Simulation summary

1. HfZr4S3Se7 (P3m1), +1% strain applied along the [11-20] axis: rVV10 atomic volume 25.2 Å³/atom
2. Cs2GeF2Cl4 (I4/mmm), +3% biaxial strain in the (001) plane: r2SCAN atomic volume 29.5 Å³/atom
3. BeMn3Te4 (Cm): SevenNet-0+D3(BJ) (machine-learned potential) (remark: doubtful) atomic volume 28.4 Å³/atom
4. GeSiO4 (Cmmm), at 6 GPa: PBEsol atomic volume 8.5 Å³/atom
5. Ti2VAu (Ama2): PBEsol atomic volume 15.2 Å³/atom
6. CdScSe2 (P4/mmm): MS1 atomic volume 22.5 Å³/atom
7. Ru3Co2Al5 (P4/mmm): PBEsol atomic volume 12.5 Å³/atom
8. Sr2PbO4 (I4/mmm): r2SCAN atomic volume 16.3 Å³/atom; vs experimental value: Sr2PbO4 (Pbam): volume = 15.47 Å³/atom (diffraction)
9. chalcopyrite AgAlTe2, biaxial ε_∥ = +1.6%, (110) plane: r2SCAN+D3(BJ) atomic volume 30.7 Å³/atom; vs experimental value: unstrained AgAlTe2 (I-42d): volume = 29.31 Å³/atom (diffraction)
10. Cd2Zn2STe3 (P3m1): HSE06 atomic volume 29.7 Å³/atom
11. LaRu2GeP (I4mm), biaxial ε_∥ = -1%, (001) plane: SevenNet-0 (machine-learned potential) atomic volume 18.4 Å³/atom
12. LaAu2ZnAl (I-4m2): PET-OMat-S (machine-learned potential) atomic volume 21.3 Å³/atom